Q: What does r2SCAN meta-GGA give for AgScS2 in Pnma?
A: The atomic volume is 20.0 Å³ per atom.

Q: What does r2SCAN meta-GGA give for lutetium dioxycarbonate (Lu2O2(CO3)) in C2/c?
A: The atomic volume is 11.5 Å³ per atom.

Task: estimate the r2SCAN meta-GGA result for honeycomb lithium iridate.
Answer: atomic volume 8.9 Å³ per atom

In the lab, Bi4S3 (R-3m) shows a volume of 27.83 Å³/atom (diffraction).
Task: estimate the r²SCAN+rVV10 result for ikunolite (Bi4S3).
Answer: atomic volume 28.5 Å³ per atom

Q: What does r²SCAN+rVV10 give for HgCd2O2(OH)Cl in C2/m?
A: The atomic volume is 15.4 Å³ per atom.

Q: What does r2SCAN meta-GGA give for TiW2Au in P4/nmm (no spin)?
A: The atomic volume is 16.4 Å³ per atom.

Q: What does r2SCAN meta-GGA give for Sb12SiO20 in I23?
A: The atomic volume is 14.8 Å³ per atom.

Task: estimate the r²SCAN+rVV10 result for Zn3In2Ge3Te9 in P3m1.
Answer: atomic volume 28.2 Å³ per atom

Q: What does r2SCAN meta-GGA give for Cs2SnF4 in Fmm2?
A: The atomic volume is 25.2 Å³ per atom.

Q: What does r²SCAN+rVV10 give for HgCd3In8Se16 in P-42m?
A: The atomic volume is 28.6 Å³ per atom.

Task: estimate the r2SCAN meta-GGA result for Nb11FeSi24 in C222.
Answer: atomic volume 14.4 Å³ per atom

Q: What does r2SCAN meta-GGA give for LaZr3N5 in Cmcm?
A: The atomic volume is 13.5 Å³ per atom.

Task: estimate the r²SCAN+rVV10 result for W3Te2Se4 in Cm.
Answer: atomic volume 22.6 Å³ per atom

Q: What does r²SCAN+rVV10 give for Cs6BSb3 in P21/m?
A: The atomic volume is 40.3 Å³ per atom.

Q: What does r2SCAN meta-GGA give for Cs2HfW3O12 in P4332?
A: The atomic volume is 15.7 Å³ per atom.

Q: What does r2SCAN meta-GGA give for LuAu7Sc6O14 in P63/m?
A: The atomic volume is 14.1 Å³ per atom.